DFT results

Crystal & Symmetry & Case & Functional & Result & observed \\
\hline
CsCuS & Cmcm & under uniaxial strain of +2.4% in the [010] direction, other dimensions fixed & DFT (r2SCAN) & mean distance to the nearest neighbour 2.647 Å; shortest distance from S to its first shell of neighbours 2.150 Å; longest distance from S to its first shell of neighbours 2.150 Å & - \\
CsRbScInO4 & P2/m & - & DFT (r2SCAN) & mean distance from the Sc site to its 6 nearest neighbours 2.192 Å & - \\
Sn3Ge8C & P3m1 & - & DFT (r2SCAN) & density of states within about 0.4 eV of the Fermi level 0.174 states/eV per atom & - \\
iron thiogallate & P-3m1 & - & DFT (LDA) & volume 17.7 Å³/atom & volume 19.91 Å³/atom (diffraction) \\